Computed values

With DFT (PBE), we obtain for W$_2$AlN$_3$ [P$\bar{6}$m2, no. 187] a mean density of states in a window of roughly ±0.2 eV centred on E$_F$ of 0.304 states/eV per atom. With DFT (LDA), we obtain for BaMn2As2 [I4/mmm] (-0.5% biaxial strain in the (001) plane) a net magnetization of 0.0 μ_B/atom. With PET-MAD-S 1.6 (machine-learned potential), we obtain for InBNAs [R3m] a lowest ω$_{opt}$(Γ) (< 0 if imaginary) of 104.2 cm⁻¹. Calculations on BaZnAsI [Pmm2, no. 25] with MACE-MPA-0 (machine-learned potential) (remark: without LO-TO splitting) yield an ω$_{max}$(Γ) of 278 cm⁻¹. Calculations on Mn$_6$RuPdN$_2$ [P4/mmm, no. 123] with DFT (PBE) (remark: doubtful) yield an atomic volume of 12 Å3/atom. With RPBE, we obtain for Lu$_2$AuAlSe$_5$ [P3m1, no. 156] a mean density of states in a window of roughly ±0.2 eV centred on E$_F$ of 0.153 states/eV per atom. Calculations on MoW$_5$ [Cmmm, no. 65] with SevenNet-l3i5 (machine-learned potential) yield an atomic volume of 16 Å3/atom. Calculations on wurtzite AlAs [P6$_3$mc, no. 186] ((10$\bar{1}$0)-plane biaxial strain: -3%) with DFT (PBE) yield an atomic volume of 23 Å3/atom. When unstrained AlAs (F-43m) is measured, the volume is 22.67 Å³/atom (diffraction). Calculations on In$_4$TeSe$_2$S [P3m1, no. 156] with PET-OMat-S+D3(BJ) (machine-learned potential) yield a lowest ω$_{opt}$(Γ) (< 0 if imaginary) of 12.92 cm⁻¹. Calculations on ordered W$_{0.5}$Mo$_{0.5}$O$_3$ [P2$_1$/m, no. 11] ((001)-plane biaxial strain: +3%) with rev-vdW-DF2 yield an electron effective mass m* of 0.82 m₀. With DFT (PBEsol), we obtain for InAl$_5$N$_6$ [Cm, no. 8] ((100)-plane biaxial strain: -1.2%) an electron effective mass m* of 0.28 m₀. Calculations on HfZr$_2$TiO$_8$ [C222, no. 21] with DFT (PBEsol) yield a theoretical band-gap energy of 3.0 eV. With DFT (PBE), we obtain for Ta$_5$As$_6$ [P6$_3$/mcm, no. 193] a density ρ of 10.86 g cm⁻³, an average nearest-neighbor distance of 2.607 angstrom, a lattice constant a of 6.237 angstrom, a c-axis lattice parameter of 12.30 angstrom and a mean bond length between the As site and its 5 nearest neighbours of 2.628 angstrom. Calculations on WTi$_3$C$_4$ [R$\bar{3}$m, no. 166] ((10$\bar{1}$0)-plane biaxial strain: +0.8%) with GFN1-xTB (tight binding) yield an E$_{strain}$ of 2.039 meV/atom and an average in-plane stress (tensile positive) of 3.963 GPa. Calculations on MgCdHg$_2$Te$_4$ [Pmm2, no. 25] (-1.5% axial strain in the [001] direction) with HSE06@PBE yield a theoretical band-gap energy of 1.0 eV. With DFT (PBE), we obtain for LaNiIn$_2$ [Cmcm, no. 63] a net magnetization of 0.0 μ_B/atom. With PET-MAD-S 1.6 (machine-learned potential), we obtain for LiInS2 [P3m1] an atomic volume of 23 Å3/atom. In the lab, LiInS2 (Pna21) shows a volume of 22.43 Å³/atom (diffraction). With PET-OMat-S (machine-learned potential), we obtain for Fe$_2$Co$_3$Ni$_2$ [I4mm, no. 107] a ΔE$_f$ of 0.0 eV/atom. Calculations on CuPt-type GaAs$_{0.5}$Sb$_{0.5}$ (at 1.5 gigapascals) with DFT (PBE) yield a mean density of states in a window of roughly ±0.2 eV centred on E$_F$ of 0.024 states/eV per atom. Calculations on B1 AlN with HSEsol yield a theoretical band-gap energy of 6.0 eV. Experimentally, AlN (wurtzite, P63mc) has a band gap of 6.2 eV (298 K). With DFT (LDA), we obtain for Ga3V3As8 [P-6] (remark: doubtful) a ΔE$_f$ of 0.1 eV/atom. Calculations on anti-CdCl2-type Cs$_2$O (at 6 gigapascals) with DFT (PBE) yield a reciprocal of the direction-averaged inverse hole effective mass of 1.171 m₀. With DFT (PBE), we obtain for CoNiGeSi [P2$_1$, no. 4] ((001)-plane biaxial strain: +1.6%) an atomic volume of 12 Å3/atom. With DFT (r2SCAN), we obtain for Au$_7$Pd$_3$Sn$_2$Bi$_3$ [P3m1, no. 156] (using the Au$_7$In$_3$Sn$_2$Bi$_3$ cell parameters) a mean density of states in a window of roughly ±0.4 eV centred on E$_F$ of 0.387 states/eV per atom.